DFT results

Compound	Symmetry	Case	Theory	Remark	Result	lab value
Cu<sub>2</sub>GaBS<sub>4</sub>	I-4, no. 82	-	PBEsol	-	lowest zone-centre optic mode frequency (negative when imaginary) 88.62 1/cm; mean high-frequency relative permittivity 8.588; n<sub>avg</sub> (long-wavelength limit, mean over directions) 2.931; n<sub>e</sub> − n<sub>o</sub> 0.000	-
V3Cu	Cmmm	on the lattice of V3Pd	LDA	-	density of electronic states g(E) within roughly 0.2 eV on either side of the Fermi level 1.142 states/eV per atom; Fermi-surface average of v<sub>F</sub> 2.584 10⁵ m/s	-
KIBr	C2/m, no. 12	-	B1WC	-	calculated E<sub>gap</sub> 3.22 eV	-
WMoS<sub>3</sub>Se	P3m1, no. 156	uniaxially strained by +2.4% along [0001]	r2SCAN+D3(BJ)	-	lattice parameter a 3.199 angstrom; c-axis length 12.82 angstrom; ρ 6.650 g/cm³; avg. NN distance r<sub>NN</sub> 2.427 angstrom; minimum first-shell distance around Se 2.521 angstrom; longest Se bond length in the first coordination shell 2.521 angstrom	-
Nb<sub>3</sub>Au<sub>2</sub>	I4/mmm, no. 139	uniaxially strained by +3% along [100]	PBEsol	-	average volume per atom 17.4 A^3/atom	unstrained Nb3Au2 (I4/mmm): volume 17.34 Å³/atom (diffraction)
Y6In2GaP3	C2/m	+1% biaxial strain in the (010) plane	PET-OMat-S (machine-learned potential)	-	E<sub>strained</sub> − E<sub>unstrained</sub> 1.664 meV/atom; average in-plane stress (σ<sub>xx</sub> + σ<sub>yy</sub>)/2 (tensile > 0) 1.040 GPa	-
Ca<sub>2</sub>Au	Cmce, no. 64	uniaxially strained by -0.5% along [100]	r2SCAN	-	lattice parameter a 4.414 angstrom; b 7.057 angstrom; c-axis length 13.12 angstrom; ρ 4.505 g/cm³; avg. NN distance r<sub>NN</sub> 2.924 angstrom; minimum first-shell distance around Ca 2.924 angstrom	-
MgCdZnS3	P63mc	-	N12-SX	-	calculated E<sub>gap</sub> 3.04 eV	-
HfPtS<sub>2</sub>	R-3m, no. 166	-	r2SCAN	without LO-TO splitting	highest-frequency Γ mode without LO–TO splitting 460 1/cm	-
Pb<sub>3</sub>ZnS<sub>3</sub>Te	R3m, no. 160	-	BLYP	doubtful: it relaxed to a cell whose proportions differ from the given one's by over 8%	ΔH<sub>f</sub> -0.54 eV/atom	-
NaBiSn2O6	Imm2	-	PBEsol	-	average volume per atom 12.8 A^3/atom	-
TaPd<sub>6</sub>Sn	P4/mmm, no. 123	-	PBEsol	-	lowest zone-centre optic mode frequency (negative when imaginary) 90.92 1/cm	-
CaRh<sub>2</sub>GaGe	I4mm, no. 107	-	HSE06	-	average volume per atom 18.0 A^3/atom	-
Ti<sub>3</sub>O	R-3c, no. 167	-	SevenNet-0 (machine-learned potential)	-	lowest zone-centre optic mode frequency (negative when imaginary) -96.19 1/cm	-
Ag2CuAsTe4	I-4	+1% biaxial strain in the (110) plane	r2SCAN	-	average volume per atom 30.0 A^3/atom	-
YNaOS	R-3m, no. 166	in the YAgOS lattice	PBEsol	-	lowest zone-centre optic mode frequency (negative when imaginary) 110.3 1/cm	-
TlMgGaCl<sub>6</sub>	P312, no. 149	-	r2SCAN	-	ρ 3.404 g/cm³; avg. NN distance r<sub>NN</sub> 2.486 angstrom; lattice parameter a 6.344 angstrom; c-axis length 7.154 angstrom; average Ga-site bond length (6 nearest neighbors) 2.381 angstrom	-
EuOH	R-3m, no. 166	-3% (0001) biaxial strain	PBEsol	-	average volume per atom 12.7 A^3/atom	-
InVO<sub>2</sub>	R-3m, no. 166	+4.5% shear, axes [0001] and [1-100]	LDA	-	calculated E<sub>gap</sub> 0.00 eV	-
ZrPd<sub>2</sub>In	Fm-3m, no. 225	-	r2SCAN	without LO-TO splitting	highest-frequency Γ mode without LO–TO splitting 167 1/cm	-
Ge2SiN4	R3m	-	r2SCAN	-	average volume per atom 9.3 A^3/atom	-
BaBePH	P3m1, no. 156	-	r2SCAN	-	average volume per atom 17.4 A^3/atom	-
La<sub>2</sub>InGa<sub>3</sub>Al<sub>4</sub>	Amm2, no. 38	uniaxially strained by -0.8% along [001]	PBEsol+SOC	-	density of electronic states g(E) within roughly 0.2 eV on either side of the Fermi level 0.520 states/eV per atom	-
SnSi7	Pmm2	at 1.5 GPa	LAK	-	average volume per atom 21.7 A^3/atom	-
HgZn4STe4	R3m	-0.5% uniaxial strain along [1-100]	r2SCAN	-	E<sub>strained</sub> − E<sub>unstrained</sub> 0.123 meV/atom; applied uniaxial stress (σ > 0 for tension) -0.284 GPa	-
Ti<sub>2</sub>Rh<sub>2</sub>Co<sub>3</sub>Ni	Fmmm, no. 69	uniaxially strained by -1.2% along [001]	PET-MAD-S 1.6 (machine-learned potential)	-	average volume per atom 12.1 A^3/atom	-
3R-WSe<sub>2</sub>	-	-	HSE06+D3(BJ)	doubtful: it includes the strain energy of another functional's geometry	ΔH<sub>f</sub> -0.61 eV/atom	WSe2 (P63/mmc): formation enthalpy -185.3 kJ/mol (298 K)
TaVSn2	Imm2	-	PET-MAD-S 1.6 (machine-learned potential)	-	B<sub>0</sub> 109 GPa	-
TaWMoRu	F-43m, no. 216	-	AM05	-	average volume per atom 15.4 A^3/atom	-
Ti<sub>3</sub>Al	I4/mmm, no. 139	-	PBEsol	doubtful	Drude plasma energy ħω_p along the c axis 2.333 eV; ρλ along the c-axis 26.03 10⁻¹⁶ Ω m²	-
half-Heusler ZrPdGe	-	-	HSE06	-	calculated direct gap E<sub>g</sub>,dir 1.717 eV	-
Fe<sub>3</sub>RuPt<sub>4</sub>	I4/mmm, no. 139	-	PBEsol	not the ground state	ΔH<sub>f</sub> -0.12 eV/atom	-